Formula	Symmetry	Case	measured	Functional	Remark	Result
MgFeClI₂Br	-	two-dimensional crystal	-	PBEsol	-	highest spin magnetic moment among all atomic sites 3.393 μ_B
CoNi₃Si₈	Pm3̄m	substitutional Ag impurity at the Ni site (AgNi), 1/6 substitution	-	MACE-MPA-0 (machine-learned potential)	-	ΔE_sub 3.53 eV
WSSe	P3̄m1	two-dimensional crystal, 4-layer stack	-	LDA	-	conduction band minimum below the vacuum level 3.88 eV
MoSeTe	P6₃mc	two-dimensional crystal, 2-layer stack	-	r2SCAN	doubtful	valence band maximum below the vacuum level 4.24 eV
Cu	Fm-3m	(110) surface, 7.5 Å film	work function 4.7 eV (fcc, (110) face)	PBEsol	-	E_vac − EF 4.60 eV
HfWIr₂O₈	Pmmm	-	-	MACE-MPA-0 (machine-learned potential)	-	incompressibility 218 GPa
WMoSTe₃	Pmc2₁	two-dimensional crystal, 2-layer stack	-	rev-vdW-DF2	-	calculated direct gap Eg,dir 0.748 eV
ordered Hf₀.₅Ti₀.₅O₂	Pmc2₁	substitutional In impurity at the Ti site (InTi), 1/4 substitution	-	PBEsol	-	ΔE_sub 6.94 eV
ThCoSi3	I4mm	neutral Th-on-Co antisite, 25-atom cell	-	LDA	-	density of states within about 0.4 eV of the Fermi energy 0.564 states/eV per atom
TlVO3	Pbcm	H substituting for O (site 3 of 3), 1 in 24	-	r2SCAN	-	total magnetic moment per cell 1 μ_B; highest spin magnetic moment among all atomic sites 0.611 μ_B
CuCrF₄	Cmmm	-	-	PBE	-	lattice parameter a 6.747 angstrom; unit-cell edge length b 7.336 angstrom; lattice parameter c 3.105 angstrom; volumetric mass density 4.139 g/cc; mean NN distance 1.988 angstrom; closest atom–atom distance 1.942 angstrom
Ga5AsSb4	Cm	(010) surface, 6.4 Å film	bulk GaAs0.2Sb0.8 (alloy, F-43m): band gap 0.68 eV (polycrystal, 300 K, optical)	r2SCAN+rVV10	-	calculated electronic band gap 0.00 eV
ordered Ga₀.₅Al₀.₅Sb (112̄0) surface	R3m	8.8 Å thick	-	revPBE	-	calculated direct gap Eg,dir 1.116 eV
Ni2Cl3Br	C2/m	sheet, 2 layers	-	LDA	-	valence band maximum below the vacuum level 6.03 eV
beta-Ge3N4	P63/m	V substituting for Ge, 1 in 12	-	PBE	-	total magnetic moment per cell 1 μ_B; highest spin magnetic moment among all atomic sites 0.876 μ_B
PtCuAl3	P3m1	(11-20) surface, 8.5 Å film	-	RPBE	-	density of states within about 0.2 eV of the Fermi energy 0.293 states/eV per atom
V₃GeN (110) surface	Cmcm	8.6 Å thick	-	PBEsol	-	E_surf 2.56 J/m2
InI	Cmcm	-	volume 37.35 Å³/atom (diffraction)	PBEsol	-	average volume per atom 34.7 A^3/atom
In2TeSe	P63mc	-	-	rev-vdW-DF2	doubtful: the gap is so narrow that the bands may be crossed or inverted	calculated electronic band gap 0.03 eV
In₃Ga₃As₄Sb₂	P3m1	substitutional Se impurity at the Sb site (SeSb) (next to 4 Ga), 1/6 substitution	-	PET-OMat-S (machine-learned potential)	-	ΔE_sub -0.47 eV
WNbS₃Te	P3m1	substitutional Fe impurity at the Nb site (FeNb), 1/4 substitution	-	PBE+D3(BJ)	doubtful	lattice parameter a 3.252 angstrom; lattice parameter c 12.51 angstrom; avg. dopant–NN distance (3 neighbors) 2.312 angstrom; relative change in mean atomic volume -0.494 %
CuAl2-type Zr₂Rh	-	substitutional Ni impurity at the Rh site (NiRh), 1/8 substitution	-	MACE-MPA-0 (machine-learned potential)	-	ΔE_sub 0.77 eV
InBP2	R3m	(11-20) surface, 7.3 Å film	-	PBEsol	-	conduction band minimum below the vacuum level 4.49 eV
MoNi	P4/mmm	(110) surface, 5.5 Å film	-	PBE	-	E_vac − EF 3.95 eV